Benchmark for K4(C4H4O6)2·H2O (C2)

### Volume
| source | value | notes |
|---|---|---|
| r²SCAN+rVV10 | 10.77 Å³/atom | calculated |
| lab | 11.05 Å³/atom | 135 K, diffraction |